Calculations on tetragonal As2 Ba1 Cu4 Sb1 (P4/mmm, tetragonal) with r2SCAN yield an interband ε2 (3 eV) of 7.8 and an interband ε2 (5 eV) of 7.8.
Calculations on KCaAcCl6 (P-31c) with r2SCAN+rVV10 yield a computed band gap of 5.97 eV.
Calculations on orthorhombic Am1 Fr1 Se3 Zn1 (Cmcm, orthorhombic) with r2SCAN+rVV10 yield a net magnetic moment of 1.00 μB per atom.
Calculations on tetragonal Ag1 Ce1 Sb2 (P4/nmm, tetragonal) with r2SCAN+rVV10 yield a largest spin moment within a sphere of 0.91 μB. Experiment gives it an ordered moment of 0.33 μB (tetragonal ZrCuSi2 type, for Ce, neutron powder diffraction).
Calculations on tetragonal Cl4 Cs2 O2 Os1 (I4/mmm, tetragonal) with r2SCAN+rVV10 yield a computed least direct gap with spin-orbit coupling of 1.77 eV.
Calculations on triclinic HgC12N6H8Br2 (P-1, triclinic) with r2SCAN+rVV10 yield a formation energy of 0.08 eV per atom.
Calculations on monoclinic In3 S5 Tl1 (C2/m, monoclinic) with r2SCAN yield an electrons per atom (filled shells, Tl 6s) of 1.9, a band centre from the valence band top (filled shells, Tl 6s) of -3.98 eV, an electrons per atom (filled shells, Tl 6p) of 0.8, an electrons per atom (filled shells, In 5s) of 0.9, a band centre from the valence band top (filled shells, In 5s) of -5.65 eV and an electrons per atom (filled shells, In 5p) of 1.5.
With r2SCAN shifted to the HSE06 gap, we obtain for monoclinic As2 H3 Na1 O7 (C2/m, monoclinic) an onset of direct absorption at 1 per μm of 5.81 eV, a computed onset above band gap of 0.29 eV, an onset of direct absorption at 10 per μm of 6.66 eV, a direct absorption at 589 nm of 0.00 per μm and an efficiency of an ideal solar cell 0.5 μm thick by direct absorption of 0.0 %.
Calculations on Ba2MgZn3 (Cmcm) with r2SCAN yield a reflectance (450 nm) of 52 %, a reflectance (550 nm) of 59 %, a reflectance (633 nm) of 56 % and a reflectance (650 nm) of 56 %.
Calculations on monoclinic Ag8 Mg2 Sn1 (C2/m, monoclinic) with r2SCAN yield a states at the Fermi level of 0.26 per eV per atom.
Calculations on FePO4 (Pc) with HSE06 yield a computed band gap of 4.37 eV.
Calculations on monoclinic Ba2 La1 S4 Sr1 (P2/m, monoclinic) with r2SCAN+rVV10 yield an elastic constant (C46) of 17.1 GPa.
With r2SCAN, we obtain for Pd2AuGe4 (R-3m) (remark: metallic, and in good metals electrons carry most of the heat) a bulk over shear modulus of 5.88, a longitudinal sound speed of 3.86 km/s, a transverse sound speed of 1.44 km/s, a mean sound speed of 1.63 km/s, a Debye temperature of 185 K and a minimum lattice thermal conductivity of 0.54 W/(m K).
Calculations on triclinic K4 Mn1 Mo3 O12 (P-1, triclinic) with r2SCAN+U shifted to the HSE06 gap yield a refractive index at long wavelengths of 1.81, an electronic permittivity of 3.26, a refractive index at 589 nm of 1.85, a birefringence at long wavelengths of 0.012, a birefringence at 589 nm of 0.015 and a Abbe number of 26.
Calculations on rhombohedral Ga4 Ni2 Zn1 (R-3m, rhombohedral) with r2SCAN yield an electrons per atom (filled shells, Ni 3d) of 8.9, a band centre from the Fermi level (filled shells, Ni 3d) of -2.21 eV, an electrons per atom (filled shells, Zn 3d) of 9.9, a band centre from the Fermi level (filled shells, Zn 3d) of -7.37 eV, an electrons per atom (filled shells, Ga 4s) of 1.2 and a band centre from the Fermi level (filled shells, Ga 4s) of -6.39 eV.
With r2SCAN+U+rVV10 shifted to the HSE06 gap, we obtain for triclinic Cl6 K2 Rb1 Ti1 (P1, triclinic) a refractive index at long wavelengths of 1.64, an electronic permittivity of 2.68, a refractive index at 589 nm of 1.67, a birefringence at long wavelengths of 0.017, a birefringence at 589 nm of 0.020 and an onset of direct absorption at 1 per μm of 4.63 eV.